DFT results

| Crystal | Symmetry | System | Method | Mean atomic volume [Å³/atom] | observed |
|---|---|---|---|---|---|
| 1T-CoTe₂ | - | - | PBEsol | 21.6 | CoTe2 (Pnnm): volume = 21.60 Å³/atom (diffraction) |
| rhombohedral ordered Ga₀.₇₅Al₀.₂₅P₀.₂₅As₀.₇₅ | No. 160 | under biaxial strain of -1.2% in the (11-20) plane | HSE06 | 21.9 | - |